DFT results

| crystal | symmetry | method | average volume per atom [Å3/atom] | observed |
|---|---|---|---|---|
| TaWCoSn | I4/mmm, No. 139 | r2SCAN | 17.2 | - |
| SrCrO4 | I41/a | r2SCAN | 13.8 | SrCrO4 (P21/c): volume = 14.26 Å³/atom (diffraction) |
| GdZr2N3 | P-3m1 | r2SCAN | 13.0 | - |
| Cu4ScIn3Si4S16 | P-4, No. 81 | r2SCAN | 21.9 | - |